First-principles data

DFT (PBEsol) predicts that tetragonal Co2LaBaO6 (P4/mmm) (+2% (001) biaxial strain) has a volume of 11 Å³/atom.

DFT (PBE) predicts that FeCo2CSn (P4/mmm) (+1.5% biaxial strain in the (001) plane) has a largest spin moment on one atom of 1.367 μB, an energy relative to the unstrained cell of 6.528 meV/atom and a mean in-plane stress, positive in tension of 5.709 GPa.

In the lab, CrP (Pnma) shows a formation enthalpy of -0.643 eV per atom (give or take 0.044, at 298 K, by chemical transport). DFT (PBE) gives hexagonal CrP (P-6m2) a formation energy of -0.5 eV/atom.

DFT (PBEsol) predicts that hexagonal W3Ta2CN4 (P-6m2) (-2% (11-20) biaxial strain) has a volume of 10 Å³/atom.

DFT (r2SCAN) predicts that BaSrZr2O6 (Imm2) (-1.2% uniaxial strain along [001]) has a theoretical smallest direct gap of 4.120 eV.

DFT (PBE) gives cubic Zn2Nb (Fd-3m) (remark: doubtful) a density of states within about 0.2 eV of the Fermi level of 0.387 states/eV per atom.

DFT (PBE) gives Mg4Tb2Fe3Al5 (Ama2) a formation energy of -0.1 eV/atom.

r²SCAN+D3(BJ) gives orthorhombic LiSiH3O3 (Pna2_1) (remark: doubtful: it includes the strain energy of another functional's geometry) a formation energy of -1.5 eV/atom.